Calculated properties

| Compound | Space group | System | Functional | Remark | Result | measured |
|---|---|---|---|---|---|---|
| hexagonal pentaniobium trisilicide | - | silicon-site germanium, 1 in 12 | DFT (LDA) | doubtful: the cells may differ in a second way, such as a distortion that only some of them made, so their differences needn't come from the stated change | DOS within ~0.4 eV of E_F 0.656 states/eV per atom | - |
| SrAl2As2 | R-3m | neutral aluminum self-interstitial, 35-atom cell, from the pure elements | DFT-r2SCAN | - | defect formation energy 2.52 eV | - |
| Hf3ZrIn3 | P6_3/m | - | MACE-MPA-0 (machine-learned potential) | - | c44 30.11 GPa; Poisson's ratio ν_H in the Hill approximation 0.336; longitudinal sound velocity v_l (polycrystalline) 3.536 km s⁻¹; aggregate shear-wave velocity V_S 1.759 km s⁻¹; Θ_D (elastic) 209.1 K | - |
| tetragonal lead monoxide | - | lead-site manganese, 1 in 16 | r²SCAN+rVV10 | doubtful: the run may have ended in a false, metastable or unconverged electronic or spin state | calculated max. energy gap near E_F 1.398 eV; calculated occupied-unoccupied gap 0.112 eV | PbO (P4/nmm): band gap 1.94 eV (an indirect gap, at 300 K, by optical absorption, on a single crystal) |
| berndtite (tin(IV) sulfide) | P-3m1 | atomically thin sheet, 3 layers | PET-OMat-S+D3(BJ) (machine-learned potential) | - | cleavage energy E_cl 0.33 J m⁻² | - |
| Zr3TiVGe3 | P-31m | germanium-site arsenic, 1 in 12 | MS-PBEl | doubtful: it includes the strain energy of another functional's geometry | substitution energy E_sub -0.49 eV | - |
| Ti6Zn5CoN2 | Cm | close pair | vdW-DF2 | - | DOS within ~0.4 eV of E_F 0.754 states/eV per atom | - |
| SbAsTe3 | Pnma | I substituting for Te (next to 1 As and 2 Sb), 1 in 24 | HSE06+D3(BJ) | doubtful: it includes the strain energy of another functional's geometry | substitution energy E_sub 0.06 eV | - |
| Rb2LaOsO6 | Fm-3m | - | optB88-vdW | - | DOS within ~0.2 eV of E_F 0.431 states/eV per atom | - |
| cubic zinc peroxide | - | zinc-site aluminum, 1 in 16 | DFT-r2SCAN | - | net spin magnetization integrated over the cell 1 μ_B; largest single-site spin moment (m_max) 0.060 μ_B | - |
| BaGeP2 | I-42d | (110)-oriented surface, 15.2 Å film | DFT-r2SCAN | - | E_vac − E_CBM 2.86 eV | - |
| Ba2Pt6SnGe | C2/m | neutral platinum self-interstitial, 30-atom cell | SOGGA | - | DOS within ~0.4 eV of E_F 0.390 states/eV per atom | - |